- Ca2ScO3Cl [P4/nmm]: DFT (r2SCAN) formation enthalpy -3.28 eV per atom
- CuAgCdGeS3Se [P1]: DFT-PBEsol calculated electronic band gap 0.17 eV
- NSe2O [P-1]: rVV10 lowest q = 0 optical phonon frequency ν_opt (minus sign if imaginary) 39.81 1/cm
- LaSc3O6 [R-3]: DFT (r2SCAN) (remark: without LO-TO splitting) top zone-centre optical mode 627 1/cm
- PbCdSn2S4 (lead cadmium tin sulfide) [C2/m]: DFT (r2SCAN) mean S-site bond distance (CN = 6) 2.909 Å
- ordered Ba0.5Ca0.5F [R-3m], +1.6% uniaxial strain along [11-20]: DFT-PBEsol calculated electronic band gap 0.00 eV
- scheelite-type lutetium vanadate, at 5 GPa: DFT (r2SCAN) average volume per atom 11.0 Å³/atom [experiment: LuVO4 (I41/amd) at ambient pressure: volume 12.80 Å³/atom (298 K, diffraction)]
- 3R-ScCuO2, -3.6% uniaxial strain along [0001], other dimensions held: hybrid DFT (HSE06) calculated electronic band gap 3.58 eV [experiment: unstrained ScCuO2 (3-layer polytype, R-3m): optical gap 3.88 eV (powder, UV-vis absorption spectra)]
- CdPtF6 [R-3]: hybrid DFT (HSE06) calculated electronic band gap 4.43 eV
- intermetallic Mo3Ag [Immm]: DFT-PBEsol formation enthalpy 0.43 eV per atom
- intermetallic HfAu5Al4 [P4/mmm]: DFT-PBEsol DOS near EF (about ±0.2 eV) 0.408 states/eV per atom
- BaSiS3 [C2/m]: DFT-PBEsol lowest q = 0 optical phonon frequency ν_opt (minus sign if imaginary) 56.10 1/cm, ε∞ (isotropic average) 5.320, static refractive index n(0) averaged over directions 2.307